With rVV10+SOC, we obtain for trigonal V₃S₅Se (No. 156) a total magnetic moment per atom of 0.28 μ_B/atom. With optB88-vdW, we obtain for cubic Si₄GeC₃ (No. 215) an atomic volume of 12.9 A^3/atom. Calculations on tetragonal LuTa₂Ru₃ (No. 123) with PET-OMAD-S (machine-learned potential) yield a formation enthalpy of -0.45 eV/atom. Calculations on Ga3P2Sb (P-4m2) (on the lattice of Al3P2Sb) with DFT-PBEsol yield a calculated E_g^dir of 0.372 eV. Measurements on Ga3P2Sb (alloy, F-43m) find a band gap of 1.7 eV (film, spectroscopic ellipsometry). With DFT-r2SCAN, we obtain for pyrite-type OsO₂ a mass density of 12.71 g/cc, an average nearest-neighbor distance of 1.996 angstrom, an a-axis length of 4.879 angstrom and an average distance from the Os site to its 6 nearest neighbors of 1.996 angstrom. In experiments on OsO2 (rutile, P42/mnm), the density is 11.44 g/cm³ (X-ray density). Calculations on trigonal MgCdZnO₃ (No. 156) with DFT-PBEsol (remark: doubtful) yield a hole effective mass (harmonic mean over directions) of 0.515 m₀. With DFT-r2SCAN, we obtain for orthorhombic Ga₂O₃ (No. 60) (+1% biaxial strain in the (010) plane, other dimensions held) an E(ε) − E(0) of 3.082 meV atom⁻¹ and an average of the two in-plane principal stresses (tension taken as positive) of 5.125 GPa. With MACE-MPA-0+D3(BJ) (machine-learned potential), we obtain for Cs2Bi2O5 (P1) (-2.25% uniaxial strain along [100]) an atomic volume of 22.5 A^3/atom. With DFT-PBEsol, we obtain for tetragonal Ir₄Ga₃Ge (No. 123) (on the lattice of Co4Ga3Ge) an average DOS within approximately ±0.2 eV of the Fermi level of 0.562 states/eV per atom. With DFT-HSE06, we obtain for tetragonal ZrPdAg (No. 129) a formation enthalpy of -0.47 eV/atom. Calculations on cubic CaLaAu₂ (No. 225) with optB88-vdW yield an average DOS within approximately ±0.2 eV of the Fermi level of 0.709 states/eV per atom and a mean Fermi velocity ⟨v_F⟩ of 5.269 10⁵ m/s. Calculations on tetragonal MgBeSe₂ (No. 122) with PET-MAD-S 1.6+D3(BJ) (machine-learned potential) yield an elastic modulus C44 of 43.14 GPa, a Poisson's ratio ν_H in the Hill approximation of 0.291, an isotropic aggregate V_P of 5.167 km s⁻¹, a shear sound speed (polycrystalline) of 2.807 km s⁻¹ and a θ_D from the mean sound velocity of 338.1 K. With PET-OMat-S+D3(BJ) (machine-learned potential), we obtain for orthorhombic ordered HgS₀.₅Se₀.₅ (No. 26) a bulk elastic modulus of 51 GPa. Calculations on hexagonal Sc₃GaO (No. 194) with HSE12s yield an atomic volume of 16.7 A^3/atom. With DFT-PBEsol, we obtain for rhombohedral ordered Ga₀.₆Al₀.₄As₀.₈Sb₀.₂ (No. 160) an atomic volume of 23.9 A^3/atom. With DFT-PBEsol, we obtain for monoclinic YSc₂In₃Se₆ (No. 12) (remark: doubtful: it relaxed to a cell whose proportions differ from the given one's by over 8%) a shear sound speed (polycrystalline) of 2.221 km s⁻¹ and a θ_D from the mean sound velocity of 250.5 K. With PET-OMat-S (machine-learned potential), we obtain for tetragonal SrPtZnAl₂ (No. 107) a bulk elastic modulus of 65 GPa. Calculations on Cu2CdCl4 (P-42m) (on the lattice of Cu2ZnCl4) with DFT-r2SCAN (remark: doubtful) yield an ε_∞ (isotropic average) of 3.929 and a n_avg (long-wavelength limit, mean over directions) of 1.982. Calculations on W3MoRu2 (Cmmm) with PET-OMat-S (machine-learned potential) yield a formation enthalpy of 0.17 eV/atom. With DFT-PBEsol, we obtain for hexagonal Zr₄SnPN₂ (No. 187) a bulk elastic modulus of 170 GPa. Calculations on YSbV2O8 (I-4m2) with rev-vdW-DF2+U yield an atomic volume of 13.6 A^3/atom. With DFT-PBEsol, we obtain for tetragonal Y₃Cu₂Al (No. 123) a formation enthalpy of -0.29 eV/atom. Calculations on tetragonal ScAgGa₂ (No. 123) with optB86b-vdW yield an atomic volume of 17.4 A^3/atom. With HSE03, we obtain for SrZn2O3 (Immm) a calculated band-gap energy of 2.69 eV.